Calculated properties

| compound | space group | case | theory | remark | result | experiment |
|---|---|---|---|---|---|---|
| TlBr | Pm-3m | on the lattice of TlCl | PBEsol | without LO-TO splitting | top zone-centre optical mode 70 cm-1 | unstrained TlBr (CsCl type, Pm-3m): zone-centre TO phonon 5.6 meV, or 45.2 cm⁻¹ (4 K) |
| As | Pm-3m, cubic | - | SevenNet-l3i5 (machine-learned potential) | - | K$_{0}$ 83 GPa | As (R-3m): bulk modulus 41.2 GPa (single crystal, single-crystal X-ray diffraction in helium at room temperature) |
| Cl$_{6}$FeSc | - | isolated sheet, -1% in-plane biaxial strain | PBEsol | - | net magnetic moment μ 0.6 μB/atom | - |
| Ca2TiVO6 | P4/mmm | at 4.5 GPa | r2SCAN | doubtful | highest spin moment of any atom 0.727 μB | - |
| InP$_{2}$PbRb | P-4m2, tetragonal | - | PET-MAD-S 1.6 (machine-learned potential) | - | elastic tensor component C$_{11}$ 22.98 GPa; elastic tensor component C$_{12}$ 49.63 GPa; elastic tensor component C$_{13}$ 10.35 GPa; elastic tensor component C$_{33}$ 36.49 GPa; elastic tensor component C$_{44}$ 0.16 GPa | - |
| hexagonal InNi$_{2}$ | - | at a pressure of 10 GPa | r2SCAN | - | volume 13 A^3/atom | InNi2 (P63/mmc) at ambient pressure: volume 13.56 Å³/atom (diffraction) |
| wurtzite ZnS | P63mc | -1.2% biaxial strain in the (11-20) plane | PBE | - | static dielectric constant κ 9 | unstrained ZnS (phase not stated): static permittivity 8.6 (at 94 GHz) |
| Pt4SSe4Te3 | P3m1 | - | PBE+D3(BJ) | - | ΔE$_{f}$ -0.4 eV/atom | - |
| CdCo$_{3}$O$_{4}$ | P3m1, trigonal | - | PET-OMat-S (machine-learned potential) | not the ground state | K$_{0}$ 113 GPa | - |
| Pb3S2Se | P-3m1 | -1% biaxial strain in the (0001) plane | PBEsol | - | a 4.176 Å; unit-cell parameter c 20.91 Å; D$_{calc}$ 8.039 g/cm³; avg. NN distance r$_{NN}$ 2.968 Å; minimum first-shell coordination distance d$_{min}$ of S 2.947 Å; d$_{max}$ from S to its first coordination shell 2.951 Å | - |
| trigonal Ge$_{2}$Sb$_{2}$Te$_{5}$ | - | - | r²SCAN+rVV10 | - | D$_{calc}$ 6.308 g/cm³; avg. NN distance r$_{NN}$ 2.979 Å; a 4.248 Å; unit-cell parameter c 17.29 Å; Sb-site bond length averaged over the 6 nearest neighbours 3.085 Å | density 6.441 g/cm³ (trigonal, X-ray density), a = 4.225, c = 17.239 Å (hexagonal) |
| LiNaNi$_{2}$O$_{4}$ | C2/m, monoclinic | - | PET-OMat-S (machine-learned potential) | without LO-TO splitting | top zone-centre optical mode 592 cm-1 | - |
| AlAsBiGa | R3m, rhombohedral | - | PBE | - | volume 28 A^3/atom | - |
| Al$_{2}$GaO$_{6}$Sc | Pmma, orthorhombic | Pmma chemical order, 67% hetero-pairs | AM05 | doubtful: it includes the strain energy of another functional's geometry | energy per atom referenced to the Imm2 atomic arrangement 12.85 meV atom⁻¹ | - |
| AlAsGaN | P3m1, trigonal | -1.6% (0001) biaxial strain | PBEsol | - | volume 16 A^3/atom | - |
| AsCd$_{2}$MgP | P3m1, trigonal | - | TPSS | - | volume 22 A^3/atom | - |